First-principles data

BaSrHf2O6 (Fm-3m) (-2.4% biaxial strain in the (001) plane) was studied in HSE06@PBE, where its calculated smallest direct gap equals 5.412 eV. Within LAK, TaNbN2 (Amm2) (+1% uniaxial strain along [100]) is found to have a calculated energy band gap of 0.0 eV. Within DFT (PBEsol), monoclinic VCr₂As₂I₂ (C2/m, no. 12) (+2% (001) biaxial strain, out-of-plane dimension fixed) is found to have an average distance from each atom to its closest neighbor of 2.568 angstrom, a min. As–1NN distance of 2.460 angstrom and a longest center-to-vertex distance in the As coordination polyhedron of 2.521 angstrom. As measured, unstrained WO3 (P21/c) has a smallest direct gap of 3.5 eV (direct optical gap, photoelectrochemical). WO3 (P4/nmm) (-1.6% biaxial strain in the (001) plane) was studied in WC, where its calculated smallest direct gap equals 0.427 eV. trigonal Al₂InYO₆ (P3̄m1, no. 164) was studied in DFT (PBEsol), where its orientationally averaged effective hole mass (harmonic average) equals 1.617 m₀, its polycrystalline shear modulus in the Voigt-Reuss-Hill approximation equals 88.10 GPa, its E_VRH equals 228.9 GPa, its c11 equals 279.6 GPa and its c12 equals 135.3 GPa. Within DFT (PBEsol), trigonal CdHgSe₂ (P3m1, no. 156) (lattice fixed to that of HgMgSe₂) is found to have an average distance from each atom to its closest neighbor of 2.613 angstrom and a mean bond length between the Cd site and its 4 nearest neighbours of 2.609 angstrom. ScInN2 (R-3m) was studied in GW (G0W0 from PBE), where its calculated smallest direct gap equals 3.367 eV. hexagonal AlCaGe (P6̄m2, no. 187) was studied in DFT (PBEsol), where its theoretical density equals 3.479 g/cm3, its average distance from each atom to its closest neighbor equals 2.712 angstrom, its a equals 4.226 angstrom, its unit-cell parameter c equals 4.311 angstrom and its mean bond length between the Ca site and its 12 nearest neighbours equals 3.256 angstrom. When unstrained FeF2 (rutile, P42/mnm) is measured, the ordered moment is 3.93 μB (single crystal, for Fe, high-energy nonresonant magnetic x-ray diffraction). Within HSE06 hybrid DFT, rutile-type ferrous fluoride (strained +2.25% in shear between [110] and [001]) is found to have a calculated smallest direct gap of 3.768 eV and a largest atomic spin magnetic moment of 3.451 Bohr magnetons. trigonal V₄SeTe₇ (P3m1, no. 156) (lattice fixed to that of Mo₄SeTe₇) was studied in rev-vdW-DF2, where its density of states within about 0.4 eV of the Fermi energy equals 0.628 states/eV per atom, its spin polarisation in the vicinity of the Fermi level equals -16.20 % and its largest atomic spin magnetic moment equals 0.848 Bohr magnetons. In experiments on LiCoO2 (R-3m), the volume is 8.04 Å³/atom (298 K, diffraction). Within LDA+U, tetragonal lithium cobaltate (P4/mmm, no. 123) (remark: doubtful) is found to have a cell volume per atom of 8 Å³ per atom. Within PW91, monoclinic Al₃AuLi₂O₆ (C2/m, no. 12) is found to have an effective mass of electrons of 0.71 m₀. Measurements on unstrained SrTiO3 (I4/mcm) find a volume of 11.84 Å³/atom (diffraction). Within r2SCAN meta-GGA, tetragonal SrTiO3 (I4/mcm) (+2% uniaxial strain along [001]) is found to have a cell volume per atom of 12 Å³ per atom. GeC5 (P3m1) (-1.2% biaxial strain in the (0001) plane) was studied in DFT (PBEsol), where its cell volume per atom equals 7 Å³ per atom. Within DFT (PBEsol), sillimanite (Al₂SiO₅) (+1% uniaxial strain parallel to [001]) is found to have an effective mass of electrons of 0.41 m₀. Within MACE-MPA-0 (machine-learned potential), trigonal Zn₃MgO₄ (P3m1, no. 156) (biaxial ε∥ = +1%, (112̄0) plane) is found to have a cell volume per atom of 12 Å³ per atom. Within DFT-LDA, α-titanium (P6₃/mmc, no. 194) (+1.5% uniaxial strain parallel to [11̄00]) (remark: doubtful) is found to have an average vF of 2.534 10⁵ m/s. monoclinic AlGaLu₂O₆ (Cm, no. 8) was studied in PBE0@PBE, where its calculated smallest direct gap equals 4.806 eV. Within DFT (PBE), tetragonal NiPtRu₃Si₅ (P4mm, no. 99) is found to have a theoretical density of 9.036 g/cm3, an average distance from each atom to its closest neighbor of 2.526 angstrom, an a of 2.959 angstrom, a unit-cell parameter c of 14.64 angstrom and a mean first-shell distance at the Ru site of 2.620 angstrom. Measurements on GaInP2 (phase not stated) find a band gap of 1.83 eV (p-type). Within GW (G0W0 from LDA), trigonal GaInP₂ (P3m1, no. 156) (biaxial ε∥ = +1.6%, (0001) plane) is found to have a calculated energy band gap of 0.9 eV. Within DFT (PBE), hexagonal Sn₆W₆Lu (P6/mmm, no. 191) (remark: doubtful: it includes the strain energy of another functional's geometry) is found to have a formation energy from the elements of 0.2 eV per atom. tetragonal SnSi₄Ge₅ (I4̄, no. 82) (+0.8% uniaxial strain parallel to [001]) was studied in r2SCAN meta-GGA, where its ⟨ε⊥⟩ equals -0.210 %. orthorhombic AlInMnO₄ (Imma, no. 74) was studied in PBE+U, where its largest atomic spin magnetic moment equals 4.590 Bohr magnetons. Within HSE06@PBE, rhombohedral AsAlO₃ (R3m, no. 160) (6 GPa) is found to have a calculated smallest direct gap of 5.647 eV.